Simulation summary

BN (space group P-6m2), -1.5% biaxial strain in the (0001) plane by rev-vdW-DF2 → unit-cell parameter a 2.473 Å, cell length c 6.472 Å, density ρ 2.405 g cm⁻³, mean nearest-neighbor separation 1.428 Å, shortest B nearest-neighbour distance 1.428 Å, longest B bond length in the first coordination shell 1.428 Å [observed: unstrained BN (zincblende, F-43m): density 3.45 g/cm³ (298 K); unstrained BN (α, hexagonal, P-6m2): a = 2.504, c = 6.661 Å]
CoTiF₆ (space group Fm-3m), -4.5% biaxial strain in the (001) plane by r2SCAN meta-GGA (remark: not the ground state) → volume per atom 13 Å³/atom
Ga3Al2AsSb4 (space group Cm), -1% biaxial strain in the (001) plane by DFT (PBEsol) → unit-cell parameter a 14.02 Å, b lattice parameter 4.240 Å, cell length c 10.47 Å, density ρ 5.026 g cm⁻³, mean nearest-neighbor separation 2.566 Å, shortest As nearest-neighbour distance 2.457 Å
In₂AlP₃ (space group P3m1) by GW (G₀W₀@PBEsol) → calculated band-gap energy 1.9 eV
alpha-CoSO₄, -1.2% biaxial strain in the (100) plane by DFT (PBE) → volume per atom 11 Å³/atom [observed: unstrained CoSO4 (Pnma): volume 11.45 Å³/atom (diffraction)]
Cs2ZrF4Cl2 (space group P4/mmm) by DFT (PBE) → density ρ 3.368 g cm⁻³, mean nearest-neighbor separation 2.560 Å, unit-cell parameter a 4.441 Å, mean bond length between the Cl site and its 8 nearest neighbours 3.175 Å
ε-Fe2N-type W₂C, -1.5% biaxial strain in the (0001) plane by r2SCAN meta-GGA → volume per atom 12 Å³/atom
IrCo₂Ni (space group P4/mmm) by PET-OMat-S (machine-learned potential) (remark: not the ground state) → lowest zone-center optical phonon frequency (negative if imaginary) 121.8 cm-1
Pd₃Fe (space group Pm-3m), on the lattice of Ni3Fe by DFT (PBE) → second-order elastic constant C12 530.9 GPa, second-order elastic constant C44 267.1 GPa, max. atomic spin moment m_s 2.858 Bohr magnetons, ν_H 0.367, speed of sound (longitudinal, polycrystalline) 7.668 km s⁻¹, v_t (polycrystal) 3.518 km s⁻¹ [observed: unstrained Pd3Fe (Cu3Au type, Pm-3m): ordered moment 2.86 μB (for Fe)]
TaSi₂C₃ (space group P3m1), -1% biaxial strain in the (0001) plane by DFT (PBEsol) → density of states within about 0.2 eV of the Fermi energy 0.422 states/eV per atom, energy difference ΔE with respect to the unstrained lattice 3.787 meV per atom, direction-averaged in-plane stress σ_ip (positive for tension) -5.112 GPa
Bi₂Sb₂S₃Te₃ (space group Cm), -1.5% uniaxial strain along [010] by PBE+D3(BJ) → longest Bi bond length in the first coordination shell 3.205 Å, mean transverse normal strain 0.490 %
MnFe₄Ni₁₁ (space group Cm) by MEAM (force field) → isotropic shear modulus μ (Hill approximation) 80.09 GPa, VRH Young's modulus 208.9 GPa, ν_H 0.304, speed of sound (longitudinal, polycrystalline) 5.801 km s⁻¹, v_t (polycrystal) 3.076 km s⁻¹, Debye temperature from elastic constants 455.7 K